First-principles data

According to OFR2, Au5Cu [P-62m] has a mean atomic volume of 16.4 Å^3/atom.
At the hybrid DFT (HSE06) level, IrB [Cmcm] (+1.5% biaxial strain in the (010) plane) shows a mean atomic volume of 11.4 Å^3/atom.
According to PET-OMat-S (machine-learned potential), Ti2Ir2Co2CdGa [P-4m2] has a mean atomic volume of 14.3 Å^3/atom.
At the DFT (PBEsol) level, Ba3NaTa4Ir4 [I4mm] shows a mean atomic volume of 25.5 Å^3/atom.
At the DFT (PBEsol) level, Nb2MoN3 [I4/mmm] shows a mean atomic volume of 10.3 Å^3/atom.
According to DFT (r2SCAN), Sc4RhCo2Zn [R-3m] (remark: doubtful: a missing or small moment may come from starting with too little spin, or none) has a mean atomic volume of 16.2 Å^3/atom.
At the TM level, TlCuO2 [P63/mmc] shows a mean atomic volume of 15.4 Å^3/atom.
At the DFT (PBEsol) level, Co7Rh [Imm2] shows a mean atomic volume of 10.9 Å^3/atom.
According to DFT-LDA, Ti5Te4 [I4/m] has a mean atomic volume of 20.5 Å^3/atom. In experiments on it, the volume is 21.65 Å³/atom (diffraction).
At the PET-OMat-S+D3(BJ) (machine-learned potential) level, Ba2InBiO6 [P4/mmm] (P4/mmm order with 67% unlike pairs) shows a mean atomic volume of 15.6 Å^3/atom.
At the BEEF-vdW level, Ca4PdCuZn2 [P-6m2] shows a mean atomic volume of 29.1 Å^3/atom.
According to rSCAN, CrPt2 [I4/mmm] has a mean atomic volume of 14.6 Å^3/atom.
At the DFT (r2SCAN) level, Lu8O8H7F [R3m] shows a mean atomic volume of 11.8 Å^3/atom.
At the SCAN+rVV10 level, CsNa2P [Pmmn] shows a mean atomic volume of 31.1 Å^3/atom.
At the PET-OMat-S (machine-learned potential) level, AgCo4MnSe8 [F-43m] shows a mean atomic volume of 19.3 Å^3/atom.
At the CHGNet 0.3.0 (machine-learned potential) level, L21 Ni2CuSn shows a mean atomic volume of 13.3 Å^3/atom. Experimentally, it has a volume of 13.05 Å³/atom (diffraction).
According to PET-OMAD-S (machine-learned potential), ZnWO4 [P1] has a mean atomic volume of 11.4 Å^3/atom. Experiment gives ZnWO4 (P2/c) a volume of 11.07 Å³/atom (293 K, diffraction).
According to SCAN+rVV10, Cd5HgS4Se2 [P3m1] has a mean atomic volume of 26.2 Å^3/atom.
According to MACE-MPA-0 (machine-learned potential), Mn3B4 [Immm] (-0.8% biaxial strain in the (100) plane) has a mean atomic volume of 7.5 Å^3/atom. Experiment gives unstrained Mn3B4 (Immm) a volume of 8.24 Å³/atom (diffraction).
According to PET-MAD-S 1.6 (machine-learned potential), LaRu2Si [Cmcm] has a mean atomic volume of 19.0 Å^3/atom.
At the EAM (force field) level, Mg3Al [I4/mmm] shows a mean atomic volume of 21.0 Å^3/atom.
At the PET-MAD-S 1.6 (machine-learned potential) level, SrSnSe3 [Pm-3m] shows a mean atomic volume of 29.2 Å^3/atom.
According to DFT (PBEsol), Hf2Zr2NbN5 [R-3m] has a mean atomic volume of 11.4 Å^3/atom.
According to PET-OMat-S (machine-learned potential), ThPb [R-3m] has a mean atomic volume of 30.5 Å^3/atom. In the lab, ThPb (I41/amd) shows a volume of 29.15 Å³/atom (diffraction).
At the DFT-LDA level, Ga2B2N3As [P3m1] (at 2 GPa) shows a mean atomic volume of 11.4 Å^3/atom.
According to DFT (r2SCAN), Li2CdPbO4 [Imma] (Imma order with 46% unlike pairs) has a mean atomic volume of 11.8 Å^3/atom.
At the GFN1-xTB (tight binding) level, In3Al2P3As2 [R3m] (-1.2% biaxial strain in the (0001) plane) shows a mean atomic volume of 24.1 Å^3/atom.
According to vdW-DF2, Li2HgSiSe4 [I-42m] has a mean atomic volume of 26.2 Å^3/atom.
At the MACE-MPA-0 (machine-learned potential) level, HfPdAgAl [P-43m] shows a mean atomic volume of 17.3 Å^3/atom.
At the vdW-DF3-opt2 level, TiPt2Al [P4/mmm] shows a mean atomic volume of 14.8 Å^3/atom.
According to DFT (PBEsol), Cd5S2SeTe2 [R-3m] has a mean atomic volume of 23.1 Å^3/atom.
According to LAK, Bi2O2Se [I4/mmm] (-0.75% uniaxial strain along [100]) has a mean atomic volume of 19.5 Å^3/atom. In the lab, unstrained Bi2O2Se (I4/mmm) shows a volume of 18.49 Å³/atom (diffraction).